Calculated properties

formula, space group, system, method, remark, result, experiment
Ge3C, R3m, "(11-20) surface, 5.4 Å film", DFT (PBE), -, density of states within about 0.2 eV of the Fermi level 0.437 states/eV per atom, -
titania-II, Pbcn, "P_O, site fraction 1/16", DFT (PBEsol), -, substitution energy 6.32 eV, -
SrAl₄, I4/mmm, "Y_Sr, site fraction 1/5", revPBE, -, density of states within about 0.4 eV of the Fermi level 0.338 states/eV per atom, -
ordered GaSe₀.₇₅S₀.₂₅, P3m1, "neutral Vac_Ga (site 3 of 4), biaxially strained by -2.4% in the (0001) plane, cell of 32 atoms", PBE+D3(BJ), -, mean outward shift of the defect site's first shell of neighbours 0.169 Å, -
TiS2, P-3m1, "sheet, 2 layers", r2SCAN+rVV10, -, electron affinity 5.86 eV, -
ordered Hf₀.₅Ti₀.₅Si₂, Amm2, "(010)-oriented surface, 7.2 Å thin film", DFT (PBE), -, surface energy 1.92 J/m2, -
SbSI, Pnma, "Sn substituting for Sb, 1 in 8", PBE+D3(BJ), -, lattice constant a 8.444 Å; lattice constant b 4.031 Å; lattice constant c 10.18 Å; mean distance from the doped site to its 3 nearest neighbours 2.667 Å; change in volume per atom 0.170 %, -
RuAl2Co, Fm-3m, -, DFT (PBEsol), -, lattice constant a 5.813 Å; density 7.236 g/cm³; mean distance to the nearest neighbour 2.517 Å; shortest distance between two atoms 2.517 Å, -
MoReS₃Se, Pm, -, PBE+D3(BJ), -, lattice constant a 5.479 Å; lattice constant b 3.143 Å; lattice constant c 12.26 Å; density 7.192 g/cm³; mean distance to the nearest neighbour 2.406 Å; β of the conventional cell 90.52 °, -
calcium monosilicide, -, "film, in (001) orientation,, approximately 10 Å thick, with Sr on the outermost Ca sites", DFT (PBE), doubtful, density of states within about 0.2 eV of the Fermi level 0.264 states/eV per atom, -
epsilon-indium monoselenide, -, "two-dimensional structure, thickness 1 layer", PBE+D3(BJ), -, electron affinity 4.36 eV, "InSe (layered, R3m): electron affinity = 4.45 eV (few layers)"
ordered Ga₁.₅Al₀.₅O₃, R3, "Pb_Al, site fraction 1/4", DFT (PBE), -, largest spin moment on one atom 0.231 μB, -
Li3Ga2, R-3m, -, DFT (PBEsol), -, density of states within about 0.4 eV of the Fermi level 0.181 states/eV per atom, -
Sc₂InN₃, P2₁/m, -, PET-MAD-S 1.6+D3(BJ) (machine-learned potential), -, volume 11.6 Å³/atom, -
FeMg₃S₈, R3̄, "N_S (next to 1 S), doped with 12.5% nitrogen", DFT (PBE), -, largest spin moment on one atom 0.351 μB, -
SiGeN₂O, P2₁, -, B3LYP+D3(BJ), -, calculated band gap 5.47 eV, -
NaLiGeTeO₆, R3, -, MACE-MPA-0 (machine-learned potential), -, elastic constant C44 11.54 GPa; highest zone-centre vibration of the computed cell 665.0 cm⁻¹; Poisson's ratio (Hill average) 0.253; longitudinal speed of sound in a polycrystal 4.585 km/s; transverse speed of sound in a polycrystal 2.635 km/s; elastic Debye temperature 375.6 K, -
Sn2S3Te, Pmc21, -, DFT-LDA, -, volume 24.1 Å³/atom, -
CdI2-type MgI2, P-3m1, "neutral Mg-on-I antisite, 27-atom cell", r2SCAN meta-GGA, -, calculated widest gap near the Fermi level 2.213 eV; calculated gap between filled and empty levels 0.000 eV, -
Cd₂ZnSeTe₂, P3m1, "(112̄0)-oriented surface, 6.6 Å thin film", DFT (PBEsol), -, mean distance to the nearest neighbour 2.600 Å; distance between the film's outermost nuclei 5.043 Å; shortest distance between two atoms 2.575 Å, -
TiTa₂Al₉, C2/m, -, DFT (PBEsol), -, density of states within about 0.4 eV of the Fermi level 0.262 states/eV per atom, -
CuSnO₂, P4mm, "two-dimensional structure, layer count 3", rev-vdW-DF2, doubtful, work function 5.44 eV, -
ordered Ga₀.₅Al₀.₅N, P3m1, "neutral Gaᵢ, supercell of 36 atoms", rSCAN, doubtful, net spin moment of the cell 0.480 μB; largest spin moment on one atom 0.084 μB, -
alpha-NbPd₃, -, "neutral Vac_Nb, supercell of 36 atoms", DFT (PBEsol), -, density of states within about 0.4 eV of the Fermi level 0.573 states/eV per atom, -
InSb₃Te₆, -, "neutral Te_Sb (site 1 of 3) in a sheet, 20-atom supercell, referenced to the pure elements", PBE+D3, doubtful: it includes the strain energy of another functional's geometry, formation energy 0.79 eV, -
β-GaSe, P63/mmc, "sheet, 4 layers", PBEsol+D3(BJ)+SOC, -, ionization energy 5.22 eV, GaSe (P-6m2): ionisation energy = 5.4 eV (ultraviolet photoemission in ultrahigh vacuum)
MgAl₇, P6̄m2, -, MEAM (force field), -, transverse speed of sound in a polycrystal 3.313 km/s; elastic Debye temperature 426.3 K, -
MnNi₂In, Fm3̄m, "neutral Vac_Ni, 32-atom supercell, referenced to the pure elements", r2SCAN meta-GGA, doubtful: it includes the strain energy of another functional's geometry, formation energy 0.33 eV, -
ordered Ge₀.₅Si₂.₅N₄, I4̄, "Al_Si (site 2 of 2), site fraction 1/10", DFT (PBE), -, net spin moment of the cell 0.999 μB; largest spin moment on one atom 0.063 μB, -
AuIn₂, -, "film, in (111) orientation,, approximately 11 Å thick, with Si on the outermost In sites", DFT (PBEsol), -, density of states within about 0.2 eV of the Fermi level 0.330 states/eV per atom, -
beta-TaNO, -, "(010)-oriented surface, 5.1 Å thin film", HSE06@PBE, -, calculated band gap 1.79 eV, bulk TaNO (P21/c): band gap = 2.5 eV
Sb2Se2Te, R-3m, -, PBE+D3(BJ), -, volume 27.9 Å³/atom, Sb2Se2Te (R3m): volume = 28.79 Å³/atom (diffraction)